1. Ag2CuTaS4 (P-42m, tetragonal), temperature: 300: HSE06 hybrid DFT HSE06 lattice thermal conductivity κ_lat in the c direction at 300 K from the phonon Boltzmann equation 3.54 W/m·K
2. orthorhombic-I HfO2 (Pbca), temperature: 300: HSE06 hybrid DFT HSE06 lattice thermal conductivity κ_lat in the c direction at 300 K from the phonon Boltzmann equation 14.73 W/m·K; vs expt.: HfO2 (phase not stated): thermal conductivity = 1.14 W/(m K) (298 to 698 K)
3. ZnBe4Te5 (I-4m2, tetragonal), temperature: 300: HSE06 hybrid DFT HSE06 lattice thermal conductivity κ_lat in the c direction at 300 K from the phonon Boltzmann equation 15.33 W/m·K
4. AgBe2AlO4 (R-3m, rhombohedral), temperature: 300: HSE06 hybrid DFT HSE06 lattice thermal conductivity κ_lat in the c direction at 300 K from the phonon Boltzmann equation 25.93 W/m·K
5. TlLaSe2 (R-3m, rhombohedral), temperature: 300: HSE06 hybrid DFT HSE06 lattice thermal conductivity κ_lat in the c direction at 300 K from the phonon Boltzmann equation 0.66 W/m·K
6. Sn2As5 (C2/m, monoclinic), temperature: 300: HSE06 hybrid DFT HSE06 lattice thermal conductivity κ_lat in the c direction at 300 K from the phonon Boltzmann equation 1.65 W/m·K
7. Ge2Ta2O9 (R-3c, rhombohedral), temperature: 300, grain: 20: HSE06 hybrid DFT HSE06 lattice thermal conductivity κ_lat in the c direction at 300 K from the phonon Boltzmann equation 9.66 W/m·K
8. CsCuO (I4/mmm, tetragonal), temperature: 300: HSE06 hybrid DFT HSE06 lattice thermal conductivity κ_lat in the c direction at 300 K from the phonon Boltzmann equation 0.87 W/m·K
9. wurtzite AlN (P63mc), temperature: 300, grain: 20: HSE06 hybrid DFT HSE06 lattice thermal conductivity κ_lat in the c direction at 300 K from the phonon Boltzmann equation 312.06 W/m·K; vs expt.: thermal conductivity = 2.85 W/(cm K) (2H)
10. zinc sulfide (P42/mnm, tetragonal), temperature: 300: HSE06 hybrid DFT HSE06 lattice thermal conductivity κ_lat in the c direction at 300 K from the phonon Boltzmann equation 22.29 W/m·K; vs expt.: ZnS (phase not stated): thermal conductivity = 0.26 W/(cm K), or 26 W/(m K) (300 K)
11. Ga2Al4O9 (P-3c1, trigonal), temperature: 300: HSE06 hybrid DFT HSE06 lattice thermal conductivity κ_lat in the c direction at 300 K from the phonon Boltzmann equation 17.13 W/m·K
12. Sn2Ge (P43212, tetragonal), temperature: 300: HSE06 hybrid DFT HSE06 lattice thermal conductivity κ_lat in the c direction at 300 K from the phonon Boltzmann equation 4.36 W/m·K
13. Pd2TiO6 (P21/m, monoclinic), temperature: 300: HSE06 hybrid DFT HSE06 lattice thermal conductivity κ_lat in the c direction at 300 K from the phonon Boltzmann equation 8.96 W/m·K
14. Cu4GeO4 (I41/a), temperature: 300: HSE06 hybrid DFT HSE06 lattice thermal conductivity κ_lat in the c direction at 300 K from the phonon Boltzmann equation 0.98 W/m·K
15. ZnSbAsO6 (P42nm, tetragonal), temperature: 300: HSE06 hybrid DFT HSE06 lattice thermal conductivity κ_lat in the c direction at 300 K from the phonon Boltzmann equation 17.14 W/m·K
16. MgSi10C10 (P3m1, trigonal), temperature: 300: HSE06 hybrid DFT HSE06 lattice thermal conductivity κ_lat in the c direction at 300 K from the phonon Boltzmann equation 49.34 W/m·K
17. Y2O3 (R-3c), temperature: 300: HSE06 hybrid DFT HSE06 lattice thermal conductivity κ_lat in the c direction at 300 K from the phonon Boltzmann equation 12.50 W/m·K; vs expt.: Y2O3 (Ia-3): thermal conductivity = 14 W/(m K) (293 K)
18. Zn2SiS2 (Imm2, orthorhombic), temperature: 300: HSE06 hybrid DFT HSE06 lattice thermal conductivity κ_lat in the c direction at 300 K from the phonon Boltzmann equation 12.01 W/m·K
19. calcium pyrovanadate (C2/m, monoclinic), temperature: 300: HSE06 hybrid DFT HSE06 lattice thermal conductivity κ_lat in the c direction at 300 K from the phonon Boltzmann equation 3.89 W/m·K
20. corundum-type Mg4Ta2O9, temperature: 300: HSE06 hybrid DFT HSE06 lattice thermal conductivity κ_lat in the c direction at 300 K from the phonon Boltzmann equation 8.01 W/m·K
21. ullmannite-type IrSbS, temperature: 300: HSE06 hybrid DFT HSE06 lattice thermal conductivity κ_lat in the c direction at 300 K from the phonon Boltzmann equation 30.51 W/m·K
22. La4O4(SeO3)Se (P-1, triclinic), temperature: 300: HSE06 hybrid DFT HSE06 lattice thermal conductivity κ_lat in the c direction at 300 K from the phonon Boltzmann equation 0.69 W/m·K
23. chalcopyrite magnesium silicon nitride (I-42d, tetragonal), temperature: 300, grain: 20: HSE06 hybrid DFT HSE06 lattice thermal conductivity κ_lat in the c direction at 300 K from the phonon Boltzmann equation 57.81 W/m·K; vs expt.: MgSiN2 (Pna21): thermal conductivity = 23 W/(m K) (polycrystal, 300 K)
24. BaLuAgTe3 (Cmcm, orthorhombic), temperature: 300: HSE06 hybrid DFT HSE06 lattice thermal conductivity κ_lat in the c direction at 300 K from the phonon Boltzmann equation 0.95 W/m·K